Zr2GeSiO8 (space group I-4)
functional: DFT (PBE)
remark: doubtful
lattice constant c: 10.67 Å

ZrS, slab cut parallel to the (110) plane, film thickness ~8 Å
functional: DFT (PBEsol)
DOS near EF (about ±0.2 eV): 0.547 states/eV per atom

CdCl2-type CoCl2, free-standing 2D crystal, N = 4 layers
functional: rVV10
average nearest-neighbor distance: 2.455 Å
vertical height h between the lowest and highest atoms: 19.78 Å
average interlayer distance d: 5.696 Å

cubic perovskite BaMoO3, point defect V_Mo^0, 40-atom host supercell, chemical potentials taken from the elemental phases
functional: DFT (PBE)
remark: doubtful
E_form: 1.63 eV

ZnSiN2 (space group P3m1, #156), point defect V_Zn^0, 36-atom supercell
functional: PBE+D3(BJ)
remark: doubtful
cell spin magnetic moment: 0.222 μB
largest single-site spin moment (m_max): 0.078 μB

orthorhombic NiGe
functional: DFT (PBEsol)
lattice parameter a: 5.321 Å
b-axis lattice constant: 3.439 Å
lattice constant c: 5.736 Å
mass density: 8.311 g/cc
average nearest-neighbor distance: 2.324 Å
shortest interatomic distance d_min: 2.324 Å
lab value: a = 5.4, b = 3.45, c = 5.85 Å (powder, X-ray diffraction, on the paper's own axes)

Li2AgPd (space group Fm-3m, #225)
functional: vdW-DF-cx
DOS near EF (about ±0.2 eV): 0.224 states/eV per atom
⟨vF⟩: 9.365 10⁵ m/s

willemite-II Si3N4 (space group I-43d, #220)
functional: HSEsol
computed largest energy gap near the Fermi level: 5.411 eV
computed electronic gap between occupied and empty levels: 5.411 eV
lab value: Si3N4 (amorphous): band gap 5.0 eV (298 K)

Sc3Ga5BAl3N12 (space group P31m)
functional: DFT (PBEsol)
computed VBM–CBM gap: 2.30 eV

VPtSi (space group F-43m, #216), (110) slab, 6.2 Å thin film
functional: SevenNet-l3i5 (machine-learned potential)
surface energy γ: 1.40 J m-2

delafossite YCuO2 (space group R-3m)
functional: LAK
computed largest energy gap near the Fermi level: 2.989 eV
computed electronic gap between occupied and empty levels: 2.989 eV
lab value: YCuO2 (phase not stated): optical gap 3.5 eV

zinc-blende InP (space group F-43m, #216)
functional: DFT (PBEsol)
lattice parameter a: 5.878 Å
mass density: 4.768 g/cc
average nearest-neighbor distance: 2.545 Å
avg. distance from P to its 4 NNs: 2.545 Å
lab value: a = 5.87 Å (cubic, single crystal), density 4.789 g/cm³ (zincblende)